Q: What does MACE-MPA-0 (machine-learned potential) give for indium gallium aluminum arsenide (InGa₂Al₂As₅) [Cm]?
A: The formation energy is -0.4 eV per atom.

Q: What does revTPSS give for a neutral N vacancy in Sc3AlN4 [P-43m] (32-atom cell, from the pure elements) (remark: doubtful: it includes the strain energy of another functional's geometry)?
A: The formation energy is 3.8 eV.

Q: What does LAK give for F on the N site (next to 3 Ti and 3 Zr) in hafnium zirconium titanium nitride (HfZrTiN₃) [P3m1] (1 of 12 replaced) (remark: doubtful: it includes the strain energy of another functional's geometry)?
A: The substitution energy is -0.1 eV.

Task: estimate the PET-OMat-S (machine-learned potential) result for TiSn3S4TeSe3 [R3m].
Answer: elastic constant C44 15.28 GPa, highest zone-centre vibration of the computed cell 310.7 cm⁻¹ and energy of mixing from TiSn3S4Te4 and TiSn3S4Se4 in the R3m structure -1.191 meV/atom

Q: What does r2SCAN give for the ordered Ga₀.₅Al₀.₅ (100) surface [C2/m] (film thickness 14.2 Å) (remark: doubtful: it includes the strain energy of another functional's geometry)?
A: The surface energy is 0.6 J/m².

Task: estimate the PBE+D3(BJ) result for ordered AlSb₀.₅As₀.₅ [P-4m2].
Answer: bulk modulus 60 GPa

Q: What does PBE give for a (110)-oriented surface of Co-Ni-Al compound CoNiAl₂ [P4/mmm] (film thickness 10.2 Å)?
A: The surface energy is 1.8 J/m².

Task: estimate the rev-vdW-DF2 result for Sb substituting for Te in 2H-WTe2 [P63/mmc] (1 in 16) (remark: doubtful).
Answer: mean distance from the doped site to its 3 nearest neighbours 2.751 Å

As measured, bulk Zn (P63/mmc) has a band gap of 0 eV (a metal, no gap).
Q: What does PBE give for the zinc metal (001) surface [Fm-3m] (film thickness 9.6 Å)?
A: The computed band gap is 0.0 eV.

Task: estimate the HSE06@PBE result for the (010) surface of HfZrO4 [Pc] (10.1 Å film).
Answer: computed smallest direct gap 5.304 eV

Measurements on bulk WS2 (P63/mmc) find a smallest direct gap of 1.97 eV (spectroscopic ellipsometry).
Q: What does GLLB-SC give for a freestanding sheet of tungsten(IV) sulfide [P6₃/mmc] (layer number N = 1)?
A: The computed smallest direct gap is 2.569 eV.

Q: What does LDA give for a neutral H interstitial in MgO [P42/mnm] (32-atom cell, Mg-rich)?
A: The formation energy is 2.1 eV.